Calculated properties

crystal; space group; case; method; remark; result; experiment
t-LaVO₄; -; -; HSEsol; -; "calculated largest Eg near the Fermi energy 4.649 eV; calculated energy separation between the highest filled and lowest empty states 4.649 eV"; LaVO4 (monoclinic monazite, P21/c): band gap = 3.4 eV (powder, 300 K, diffuse reflectance)
Pd₂AuSn₄; C2/m; -; DFT-PBEsol; -; DOS within ~0.2 eV of EF 0.360 states/eV per atom; -
Ag5Cu; Amm2; (010) surface, 8.4 Å film; PET-OMAD-S (machine-learned potential); -; surface energy 1.21 J/m^2; -
TaVRuAl(110); F-43m; 8.7 Å film; v2-sregTM; -; "DOS within ~0.2 eV of EF 0.671 states/eV per atom; spin polarization near EF 31.63 %; maximum spin magnetic moment on a single atom 2.033 μB"; -
Sc2CF2 MXene; P-3m1; -; hybrid DFT (HSE06); -; calculated energy band gap 1.91 eV; -
GeI₂; P6₃mc; 2D form, 2 layers; HSEsol; -; electron effective mass m* 0.22 m_0; -
Cd₃Hg₅Se₈; Pm; Zn_Cd defect (site 1 of 3), 1 in 6; AM05; doubtful: it includes the strain energy of another functional's geometry; energy of substitution -0.04 eV; -
Sc₂Se₂Te; Immm; -; hybrid DFT (HSE06); -; volume 27.0 A^3/atom; -
Ge₇Si₄C; Cm; -; vdW-DF3-opt2; -; DOS within ~0.4 eV of EF 0.084 states/eV per atom; -
SnGe; P-6m2; Ge_Sn× defect (site 1 of 3), 36-atom cell, Ge-rich; DFT-PBEsol; -; E_f 0.20 eV; -
Ca2Pt7GaSi3; I-4m2; Bi substituting for Si (5-fold site), 1 in 6; PET-OMAD-S (machine-learned potential); -; energy of substitution 2.58 eV; -
Zr2AuB2; Cmmm; -; hybrid DFT (HSE06); -; DOS within ~0.4 eV of EF 0.382 states/eV per atom; -
Cd₂OS; I-42d; -; hybrid DFT (HSE06); -; calculated minimum direct energy gap 1.339 eV; -
LaYInGa; -; (110) film, about 8 Å thick, with Pb for the outermost In; hybrid DFT (HSE06); -; DOS within ~0.2 eV of EF 0.573 states/eV per atom; -
Cs₂SeCl₆(110); Fm-3m; 10.9 Å film; DFT (r2SCAN); -; electron affinity (EA) 4.10 eV; -
IrNiSi; P4/nmm; -; DFT-PBEsol; -; volume 12.2 A^3/atom; -
Cs₂PdS₂(100); Cmc2₁; 3.7 Å film; DFT-PBEsol; -; surface energy 0.52 J/m^2; -
FePtNi₂(100); I-4m2; 5.4 Å film; r2SCAN+rVV10; -; work function φ 4.93 eV; -
MgInBi; Pnma; neutral Bi-on-In antisite, 24-atom cell, from the pure elements; hybrid DFT (HSE06); doubtful: it includes the strain energy of another functional's geometry; E_f 0.65 eV; -
CaMg5P4; P-3m1; -; BEEF-vdW; -; orientationally averaged effective hole mass (harmonic average) 0.348 m_0; -
AuRhGeS₄; Imma; -; HSE12s; -; calculated energy band gap 1.36 eV; -
Hf₃NbCN₂(010); Imm2; 11.3 Å film; DFT (r2SCAN); -; work function φ 3.13 eV; -
Hf₃Cu₄Si₂(10-10); P-62m; 10.8 Å film; DFT (r2SCAN); -; "average nearest-neighbor distance ⟨dNN⟩ 2.481 Å; slab thickness between the outermost nuclei 9.517 Å; closest atom–atom distance 2.394 Å"; -
Ta₄NbMo₃; Pmmm; -; HSEsol; -; DOS within ~0.4 eV of EF 0.804 states/eV per atom; -